Simulation summary

Compound  Space group  Functional  Remark  Result  measured
PbLi2Cl6  P-31m  r2SCAN+rVV10  -  magnetic moment 0.00 Bohr magnetons per atom  -
InP incorporating 15% AlP and 10^18.3 magnesium atoms per cm³, grown at 720 °C with anion share 0.9 under a hydrogen pressure of 10^−1 bar and subsequently heat-treated at 550 °C  -  Ours   (r2SCAN)  -  log₁₀(p/cm⁻³) 18.18; acceptor energy level 0.0417 eV; dopant chemical potential relative to saturation 0.138 eV  -
SiO2: α-quartz with 1 N and 2 H added, and 1 O removed, structure 9be606  -  Ours   (PBEsol)  -  energy referenced to the starting point 0.32 eV  -
impurity atom of phosphorus in the Al6Ga30N36 lattice  -  HSE06 with charge correction, and PBE+U band edges corrected to HSE06  -  defect energy level relative to the valence band maximum 0.3979 eV; luminescence photon energy 2.92 eV  -
YScAl2O6  P21/m  r2SCAN  -  mean atomic volume 9.8 A^3/atom  -
Ag3Pd on Pt/Os(0001) at a temperature of 0 °C  -  RPBE energies in a Boltzmann average over cells with 0 to 3 CO  -  CO* coverage 0.25 ML  -
⅔ N + ⅓ CH3 on the C face of 3C-SiC(111) at +2% strain  -  HSE06  -  depth of the valence band maximum below the vacuum level 5.58 eV; vacuum level relative to the conduction band minimum 3.48 eV  -
Zn3Te2Se  P3m1  r2SCAN+rVV10  -  mean atomic volume 26.2 A^3/atom  -
Zn2EuAs2  P-3m1  r2SCAN+rVV10  the magnetic order is undecided  magnetic moment 1.40 Bohr magnetons per atom  saturation moment per atom = 1.4 μB (trigonal, single crystal, 2 K, VSM magnetization)
zircon-type TaBO4  -  r2SCAN  -  electronic contribution to the dielectric constant from r2SCAN 4.78  -
ZnGe3AsF  Imma  HSE06  -  magnetic moment 0.00 Bohr magnetons per atom  -
solute Ag in host Al (T = 265 °C)  -  PBEsol barriers and modes in the five-frequency model  -  log10 of the impurity diffusion coefficient in cm² s⁻¹ -13.78  -
Si: silicon with 1 Ni, 1 P and 2 H added, and 2 Si removed, structure b0587f  -  Ours   (PBEsol)  -  energy referenced to the starting point 0.91 eV  -
SnSr3S  Pnma  HSE06  -  computed smallest direct gap 1.16 eV  -
ordered Hg0.25Zn0.75S  I-42m  r2SCAN+rVV10  -  magnetic moment 0.00 Bohr magnetons per atom  -
IrTe2  P-3m1  r2SCAN  -  total density of states (TDOS) at EF 0.603 per eV per atom  -